Calculated properties

## MgI2 in R-3m
r²SCAN+D3(BJ) results
volume: 34.4 A^3/atom
measured: MgI2 (P-3m1): volume = 34.18 Å³/atom (150 K, diffraction)

## RbAlS$_2$(110) in Ama2, No. 40, d$_{slab}$ = 5.2 Å
HSE12+SOC results
remark: doubtful: it includes the strain energy of another functional's geometry
surface energy: 0.50 J/m²

## MgPd2Zn5 in C2/m
r2SCAN meta-GGA results
volume: 15.0 A^3/atom

## Ga$_2$Al$_2$P$_3$As in Pm, No. 6, neutral interstitial Ga, periodic cell with 32 atoms
r²SCAN+D3(BJ)-ATM results
calculated largest energy gap near the Fermi level: 0.845 eV
calculated ε(lowest unoccupied) − ε(highest occupied): 0.000 eV

## Au$_2$Cu, (001) slab, ca. 11 Å thick
DFT (PBEsol) results
calculated energy gap: 0.00 eV

## CoAl$_6$Si$_2$ in P$\bar{6}$2m, No. 189, Ge at the Si position, with 16.7% germanium
r2SCAN meta-GGA results
lattice parameter along the a axis: 6.557 Å
lattice parameter c: 3.677 Å
average distance from the dopant site to its 9 nearest neighbors: 2.719 Å
volume change per atom: 0.643 %

## Ta$_4$CN in C2/m, No. 12
MACE-MPA-0 (machine-learned potential) results
E$_f$: -0.73 eV per atom

## Hf4GaGeC2 in P-6m2, Cl substituting for C, 1 in 8
LDA (VWN) results
D(E) averaged from about 0.4 eV below to about 0.4 eV above E$_F$: 0.361 states/eV per atom

## MgPbSnSe$_3$(11$\bar{2}$0) in P3m1, No. 156, d$_{slab}$ = 4.1 Å
TASK results
CBM depth below vacuum: 2.12 eV

## Na$_2$SiTeO$_6$ in R3, No. 146, neutral Te vacancy, periodic cell with 40 atoms
HSE06 hybrid DFT results
remark: doubtful: two programs disagree under PBEsol
calculated largest energy gap near the Fermi level: 2.120 eV
calculated ε(lowest unoccupied) − ε(highest occupied): 2.120 eV
net spin magnetic moment per cell: 6 Bohr magnetons

## MAX-phase Zr$_2$InN, Bi at the In position, site fraction 1/8
SG4 results
remark: doubtful: it includes the strain energy of another functional's geometry
substitutional energy: 0.32 eV

## YAuSi in P-6m2, (11-20) surface, 6.4 Å film
MS1 results
WF: 4.10 eV

## Sr$_2$AuAg$_3$Al$_4$ in C222, No. 21, In at the Al position (site 2 of 3), site fraction 1/12
r²SCAN+SOC results
D(E) averaged from about 0.4 eV below to about 0.4 eV above E$_F$: 0.449 states/eV per atom

## BaHfWN$_4$ in P2$_1$/m, No. 11
HSE12 results
calculated energy gap: 3.34 eV

## double perovskite MgLa$_2$GeO$_6$, W at the La position, site fraction 1/6
WC results
calculated largest energy gap near the Fermi level: 2.335 eV
calculated ε(lowest unoccupied) − ε(highest occupied): 1.105 eV

## Ba$_4$Sn$_{11}$Ge in Imm2, No. 44
MACE-MPA-0 (machine-learned potential) results
transverse wave speed c$_T$ in a polycrystalline solid: 1.667 km/s
Debye temperature from elastic constants: 174.6 K

## Ti5VN3 in Cmmm
DFT (PBEsol) results
D(E) averaged from about 0.4 eV below to about 0.4 eV above E$_F$: 0.538 states/eV per atom

## Pb3TeO4I2 in Amm2, (010) surface, 11.4 Å film
r2SCAN meta-GGA results
E$_{vac}$ − E$_{VBM}$: 6.62 eV

## IrCoGa$_2$ in P4/mmm, No. 123
r2SCAN meta-GGA results
E$_f$: -0.33 eV per atom

## ilmenite-type ZnSnO$_3$ in R$\bar{3}$, No. 148, Ti at the Sn position, site fraction 1/8
r2SCAN meta-GGA results
substitutional energy: -4.40 eV

## Na3AuO2 in P42/mnm, (100) surface, 14.5 Å film
HSE06 hybrid DFT results
mean nearest-neighbour distance: 2.130 Å
film thickness (nucleus to nucleus): 14.44 Å
shortest interatomic distance d$_{min}$: 1.965 Å

## YCuSi in P6$_3$/mmc, No. 194, La at the Y position, site fraction 1/8
r²SCAN+SOC results
D(E) averaged from about 0.4 eV below to about 0.4 eV above E$_F$: 0.428 states/eV per atom

## Ca$_4$Ag$_3$Bi in R$\bar{3}$m, No. 166
DFT (PBEsol) results
volume: 25.5 A^3/atom

## LaY$_2$AlO$_6$ in Pmn2$_1$, No. 31, Sc at the La position, site fraction 1/4
HSE06 hybrid DFT results
calculated largest energy gap near the Fermi level: 5.040 eV
calculated ε(lowest unoccupied) − ε(highest occupied): 5.040 eV